* 2H-ZnSe, ε_biax = -3% in the (10-10) plane: PBEsol+D3(BJ) static dielectric constant ε0 9.4; vs lab value: unstrained ZnSe (phase not stated): static permittivity 9.12 (298 K, at 10 kHz)
* Ta (space group Im-3m), +2.25% shear strain between [110] and [001]: HSE06 hybrid DFT D(E) averaged from about 0.2 eV below to about 0.2 eV above EF 1.072 states/eV per atom, mean Fermi speed 7.063 10⁵ m/s
* MgCu (space group P4/mmm), on the lattice of MgNi: PET-OMat-S (machine-learned potential) (remark: doubtful: it relaxed to a cell whose proportions differ from the given one's by over 8%; without LO-TO splitting) highest optical phonon frequency at Γ 281 cm⁻¹
* trigonal Al2Mg2S2Se3 (space group No. 164), uniaxial strain ∥ [1-100]: -1.5%: DFT-LDA calculated band gap 1.33 eV
* monoclinic LiO8 (space group No. 5), ε_biax = -1.6% in the (001) plane: DFT (PBEsol) D(E) averaged from about 0.2 eV below to about 0.2 eV above EF 0.257 states/eV per atom, strain energy Es 1.476 meV/atom, average in-plane normal stress (+ tensile, − compressive) -1.533 GPa
* rhombohedral ZnSrO2 (space group No. 166), ε_biax = +2% in the (10-10) plane: SevenNet-0 (machine-learned potential) volume per atom 20.1 A^3/atom; vs lab value: unstrained ZnSrO2 (Pnma): volume 13.90 Å³/atom (diffraction)
* tetragonal Ni2RuFeY4 (space group No. 139): PET-OMat-S (machine-learned potential) (remark: without LO-TO splitting) highest optical phonon frequency at Γ 191 cm⁻¹
* Ta2V3Fe (space group R-3m): DFT-LDA volume per atom 13.7 A^3/atom
* tetragonal LaPbS2F (space group No. 129), keeping the BaLaS2F lattice: PET-MAD-S 1.6 (machine-learned potential) (remark: without LO-TO splitting) highest optical phonon frequency at Γ 348 cm⁻¹
* orthorhombic Fe5Ge (space group No. 65): PET-OMat-S (machine-learned potential) bulk modulus B0 128 GPa
* In2AlP2As (space group Cm): DFT (PBEsol) lowest optical phonon frequency at Γ (imaginary shown as negative) 59.34 cm⁻¹
* elpasolite BiAgCs2Br6, P = 6 GPa: HSE03 calculated lowest direct band-gap energy E_dir 3.027 eV; vs lab value: BiAgCs2Br6 (Fm-3m): smallest direct gap 2.5 eV (film, optical absorption)
* Ti5Al (space group Cmmm): DFT (PBEsol) (remark: without LO-TO splitting) highest optical phonon frequency at Γ 303 cm⁻¹
* orthorhombic ZnCaBa2O4 (space group No. 65): HSE06 hybrid DFT calculated band gap 2.26 eV
* Cs4Cu3Ag (space group Pmm2): r2SCAN meta-GGA longest center-to-vertex distance in the Cs coordination polyhedron 4.015 Å
* tetragonal Sn4Sr (space group No. 139): r2SCAN meta-GGA lowest optical phonon frequency at Γ (imaginary shown as negative) 29.83 cm⁻¹
* monoclinic In2CuAgS2Te2 (space group No. 5): r2SCAN meta-GGA (remark: without LO-TO splitting) highest optical phonon frequency at Γ 284 cm⁻¹
* BaSrCa2Sn2 (space group Pmn21): TPSS (remark: doubtful: it includes the strain energy of another functional's geometry) enthalpy of formation -0.72 eV/atom
* trigonal Al2PAs (space group No. 156), P = 2 GPa: r2SCAN meta-GGA calculated lowest direct band-gap energy E_dir 2.550 eV
* wolframite TaInO4, ε_biax = +1% in the (001) plane: PET-OMat-S (machine-learned potential) (remark: without LO-TO splitting) highest optical phonon frequency at Γ 770 cm⁻¹; vs lab value: unstrained TaInO4 (P2/c): highest zone-centre phonon 829 cm⁻¹ (powder, Raman scattering)
* tetragonal Fe3WSi2 (space group No. 123): HSE06 hybrid DFT lowest optical phonon frequency at Γ (imaginary shown as negative) 131.2 cm⁻¹
* AlCoRhNi (space group Pmmm): HISS (remark: doubtful: it relaxed to a cell whose proportions differ from the given one's by over 8%) speed of sound (longitudinal, polycrystalline) 5.667 km/s, polycrystalline shear wave velocity 2.955 km/s, Debye characteristic temperature from elastic data 421.2 K
* rhombohedral Mg3CdSe3Te (space group No. 160): HSE06 hybrid DFT lowest optical phonon frequency at Γ (imaginary shown as negative) 56.29 cm⁻¹
* Pd7Ni (space group Fm-3m): EAM (force field) G_Hill 52.30 GPa, Young's modulus E in the Hill approximation 143.8 GPa, single-crystal elastic constant C11 231.5 GPa, single-crystal elastic constant C12 171.8 GPa, single-crystal elastic constant C44 76.16 GPa, νH 0.375
* orthorhombic Ga2InP2Sb (space group No. 44), uniaxial strain ∥ [010]: -1.5%: HSE06 hybrid DFT longest center-to-vertex distance in the Ga coordination polyhedron 2.589 Å, strain averaged over the two transverse directions 0.359 %
* Cd2ZnS2Te (space group I-4m2): SevenNet-l3i5 (machine-learned potential) enthalpy of formation -0.58 eV/atom
* MgZn2O3 (space group I4/mmm), +2.25% biaxial strain in the (001) plane: WC volume per atom 9.9 A^3/atom
* tetragonal Al2InNAs2 (space group No. 119), ε_biax = +1% in the (001) plane: MS2 volume per atom 19.1 A^3/atom
* delafossite CoPdO2 (space group No. 166): DFT (PBEsol) resistivity ρ at 300 K 4.4 μΩ-cm; vs lab value: resistivity 3.05 μΩ cm (in the basal plane, 295 K, ion-beam-patterned bars)
* trigonal Er2CaS3 (space group No. 164): r2SCAN meta-GGA D(E) averaged from about 0.2 eV below to about 0.2 eV above EF 1.674 states/eV per atom, spin polarization ratio near the Fermi energy -89.74 %, largest local spin magnetic moment μ_spin 2.434 Bohr magnetons
* monoclinic Ir2ZrSSe5 (space group No. 8): TM D(E) averaged from about 0.2 eV below to about 0.2 eV above EF 0.480 states/eV per atom
* trigonal AlWZrC (space group No. 164): r2SCAN meta-GGA crystallographic density Dx 8.625 g/cc, mean nearest-neighbour distance 2.348 Å, a-axis lattice constant 3.175 Å, cell parameter along the c axis 13.86 Å, mean W-site bond distance (CN = 3) 2.148 Å